Calculated properties

crystal & space group & case & functional & remark & result & experiment \\
\hline
In3AlO6 & R3 & +2.4% biaxial strain in the (10-10) plane, other dimensions held & MACE-MPA-0 (machine-learned potential) & - & total energy per atom referenced to zero strain 14.62 meV/atom; half-trace of the in-plane stress tensor (compression negative) 7.749 GPa & - \\
AlBNP & No. 156 & biaxial ε$_∥$ = -3%, (0001) plane & GW (G₀W₀@PBEsol) & - & theoretical band gap E$_g$ 1.50 eV & - \\
Ga6AlAs3Sb4 & R3m & - & PET-OMat-S (machine-learned potential) & - & Hill shear modulus 30.23 GPa; isotropic Young's modulus in the Voigt–Reuss–Hill (VRH) scheme 75.38 GPa; elastic stiffness constant C$_{11}$ 93.93 GPa; elastic stiffness constant C$_{12}$ 29.56 GPa; elastic stiffness constant C$_{13}$ 23.83 GPa; elastic stiffness constant C$_{33}$ 104.0 GPa & - \\
Cd6Se5Te & R3 & +3% uniaxial strain along [0001] & r2SCAN+D3(BJ) & - & theoretical E$_g$^dir 0.959 eV & - \\
lanthanum diarsenide (LaAs$_2$) & No. 64 & - & PBE+D3(BJ) & - & electronic DOS in a window of about ±0.4 eV centered on the Fermi energy 0.339 states/eV per atom & - \\
lithium carbide LiC & No. 71 & biaxial ε$_∥$ = -1.5%, (100) plane & DFT-PBE & - & mean atomic volume 11.5 A^3/atom & unstrained LiC (Immm): volume 11.99 Å³/atom (diffraction) \\
NiCu2Al & P2/m & +1% biaxial strain in the (001) plane & DFT-PBE & - & electronic DOS in a window of about ±0.2 eV centered on the Fermi energy 0.460 states/eV per atom; Fermi-surface average of v$_F$ 5.199 10⁵ m/s; total energy per atom referenced to zero strain 1.685 meV/atom & - \\
TiNbRu4Al2 & R-3m & - & PET-OMat-S (machine-learned potential) & - & mean atomic volume 14.5 A^3/atom & - \\
Sr2HfRuO6 & P4/mmm & -2.4% biaxial strain in the (100) plane & DFT-PBE & doubtful & magnetization M 0.07 Bohr magnetons per atom & - \\
L10 NiFe & - & +1.5% (001) biaxial strain, out-of-plane dimension fixed & AM05 & - & electronic DOS in a window of about ±0.2 eV centered on the Fermi energy 0.661 states/eV per atom; Fermi-surface average of v$_F$ 4.480 10⁵ m/s; near-E$_F$ spin polarization -49.00 %; highest spin moment of any atom 2.626 μ_B & unstrained Fe0.5Ni0.5 (alloy, Fm-3m): ordered moment 2.6 μB (for Fe, neutron diffraction and magnetometry) \\
Ta-Al compound TaAl & No. 65 & - & revTPSS & - & mean atomic volume 16.4 A^3/atom & - \\
antiperovskite Co$_3$ZnC & - & - & DFT-r2SCAN & doubtful & mean atomic volume 10.7 A^3/atom & - \\
GeNiSi & F-43m & -1% biaxial strain in the (001) plane & DFT-PBE & - & electronic DOS in a window of about ±0.2 eV centered on the Fermi energy 0.345 states/eV per atom; Fermi-surface average of v$_F$ 7.430 10⁵ m/s; total energy per atom referenced to zero strain 1.102 meV/atom; half-trace of the in-plane stress tensor (compression negative) -1.349 GPa & - \\
beta′-AgZn & - & - & WC & - & theoretical band gap E$_g$ 0.00 eV & AgZn (phase not stated): band gap 0 eV (metallic, no gap) \\
lead zirconium hafnium oxide Pb$_2$ZrHfO$_6$ & No. 99 & - & DFT-PBEsol & - & ρ$_{calc}$ 9.115 g/cm³; average nearest-neighbor distance 2.134 Å; unit-cell parameter a 4.107 Å; cell length c 8.425 Å; first-shell ⟨d⟩ at the Hf site 1.969 Å & - \\
platinum diselenide (PtSe$_2$) & - & nanosheet, under an in-plane biaxial strain of -1% & DFT-r2SCAN & - & VBM depth below vacuum 5.95 eV & - \\
silica (SiO$_2$) & No. 12 & - & DFT-PBE & - & mean atomic volume 9.3 A^3/atom & SiO2 (P3221): volume 12.58 Å³/atom (298 K, diffraction) \\
wurtzite indium antimonide & - & biaxial ε$_∥$ = -1%, (11$\bar{2}$0) plane & revPBE+D3(BJ) & - & frequency of the lowest Γ-point optical mode (negative values denote imaginary frequencies) 19.56 cm⁻¹ & - \\
rock-salt indium nitride & No. 225 & - & DFT-r2SCAN & without LO-TO splitting & maximum zone-center phonon frequency (no LO-TO splitting) 284 cm⁻¹ & InN (F-43m): highest zone-centre phonon 457 cm⁻¹ (film, Raman scattering) \\
Ca$_3$AsPO$_8$ & No. 160 & - & DFT-PBEsol & - & average electron effective mass 0.50 m_e & - \\
orthorhombic perovskite potassium niobate & - & +4.5% shear deformation between [001] and [010] & PET-MAD-S 1.6 (machine-learned potential) & - & total energy per atom referenced to zero strain 2.044 meV/atom; shearing stress 1.017 GPa & - \\
silver copper nitride Ag$_3$Cu$_3$N$_2$ & No. 115 & -1.5% strain applied along the [110] axis & DFT-PBE & - & mean atomic volume 17.0 A^3/atom & - \\
W2SeTe3 & P3m1 & - & rVV10 & - & unit-cell parameter a 3.534 Å; cell length c 13.99 Å; ρ$_{calc}$ 9.104 g/cm³; average nearest-neighbor distance 2.708 Å; smallest first-neighbour distance of selenium 2.605 Å; first-shell Se bond distance (max.) 2.605 Å & - \\
zinc-blende ZnS & - & - & DFT-PBEsol & - & ρ$_{calc}$ 4.226 g/cm³; average nearest-neighbor distance 2.317 Å; unit-cell parameter a 5.350 Å; minimum pair distance r$_{min}$ around Zn sites 2.317 Å & density 4.09 g/cm³ (sphalerite), a = 5.409 Å (zincblende, pure end member of linear composition fit) \\